Computed values

Compound & Symmetry & measured & Theory & Volume [Å³/atom] \\
\hline
CdZnGa4O8 & F-43m & - & PBEsol & 10.9 \\
NaAuTe & P6_3/mmc & volume = 25.54 Å³/atom (diffraction) & vdW-DF & 28.3 \\